DFT results

AM05 run on In2AlGaS4 (space group C2) finished: volume = 24.5 Å³ per atom
HSE06 hybrid DFT run on Ir6Rh6Ti3Al (space group Fmm2) finished: volume = 13.9 Å³ per atom
MACE-MPA-0 (machine-learned potential) run on La2Mn2Rh3B4 (space group Fmmm) finished: volume = 14.3 Å³ per atom
DFT-LDA run on CoAsS (space group P2_13) finished: volume = 13.6 Å³ per atom [expt.: CoAsS (Pca21): volume 14.49 Å³/atom (diffraction)]
r2SCAN meta-GGA run on Ca6Mg2N (space group Fm-3m) finished: volume = 30.6 Å³ per atom
r2SCAN meta-GGA run on TaV2Ge2 (space group P4/mbm) finished: volume = 14.8 Å³ per atom
MACE-MPA-0 (machine-learned potential) run on Zn2SSe (space group I-42d) finished: volume = 21.9 Å³ per atom
DFT (PBEsol) run on LaNi3Si2 (space group P63/mmc) finished: volume = 15.1 Å³ per atom
BEEF-vdW run on Sc6SnGeN (space group F-43m) finished: volume = 19.4 Å³ per atom
HISS run on Al6As5Se (space group C2/m) finished: volume = 18.0 Å³ per atom
DFT (PBEsol) run on ZrTa5Ru6 (space group P2/m) finished: volume = 15.7 Å³ per atom
r2SCAN+SOC run on Nb3W6TaMo2 (space group Immm) finished: volume = 16.4 Å³ per atom
HISS run on FeRu2B3 (space group R32) finished: volume = 9.1 Å³ per atom
PET-MAD-S 1.6 (machine-learned potential) run on SrPb2Se3 (space group Immm) finished: volume = 30.0 Å³ per atom
r2SCAN meta-GGA run on Sr2MgSb2 (space group Cmc2_1) finished: volume = 34.3 Å³ per atom
PET-OMat-S (machine-learned potential) run on Mg5Rh4Ga2 (space group P-1) finished: volume = 16.5 Å³ per atom
SevenNet-l3i5 (machine-learned potential) run on NiPt2AgCu4 (space group Pmm2) finished: volume = 13.5 Å³ per atom
DFT-LDA run on Sc3CuAg2Se6 (space group P-31m) finished: volume = 19.7 Å³ per atom
PET-OMat-S (machine-learned potential) run on CaP3 (space group C2/m) finished: volume = 20.2 Å³ per atom
HSE06 hybrid DFT run on AuCuSeS3 (space group P2_1/m) finished: volume = 21.0 Å³ per atom
PET-OMat-S (machine-learned potential) run on Pd4As (space group P-42_1c) finished: volume = 15.9 Å³ per atom
DFT (PBEsol) run on Ag2Sn2Si3GeTe8 (space group C2/m) finished: volume = 25.4 Å³ per atom
MACE-MPA-0 (machine-learned potential) run on Sc2VFeO6 (space group P2_1/c) finished: volume = 10.8 Å³ per atom
r2SCAN meta-GGA run on PtCoCu2 (space group I-4m2) finished: volume = 12.5 Å³ per atom